KYTe2 (R3m) / PET-OMAD-S (machine-learned potential) / V/N: 34.5 A^3/atom
K2NaLiSSe (Pmm2), -0.5% biaxial strain in the (100) plane / vdW-DF-C09 / V/N: 24.7 A^3/atom
Hf2TaN (Cmmm) / r²SCAN+SOC / V/N: 16.2 A^3/atom
CaPdF6 (Fm-3m), (111) biaxial strain, ε = +2% / vdW-DF-cx / V/N: 18.2 A^3/atom; vs experiment: unstrained CaPdF6 (R-3): volume = 14.18 Å³/atom (diffraction)
WNbS2Se2 (R3m) / SCAN+rVV10 / V/N: 20.0 A^3/atom
Nb3IrNi2 (P4/mmm) / vdW-DF2 / V/N: 16.0 A^3/atom
HfPdAgCd (F-43m) / PET-OMat-S (machine-learned potential) / V/N: 18.4 A^3/atom
Li2CdSnS4 (I-42m), +1.5% biaxial strain in the (001) plane / MACE-MPA-0+D3(BJ) (machine-learned potential) / V/N: 22.2 A^3/atom; vs experiment: unstrained Li2CdSnS4 (Pmn21): volume = 22.48 Å³/atom (296 K, diffraction)
SrIn4 (I4/mmm) / BEEF-vdW / V/N: 31.6 A^3/atom
WMoS4 (Amm2) / r²SCAN+D3(BJ) / V/N: 18.2 A^3/atom
WPt2Cu (P4/mmm) / SG4 / V/N: 14.2 A^3/atom
BaSr3Te4 (P4/mmm) / DFT (PBEsol) / V/N: 37.7 A^3/atom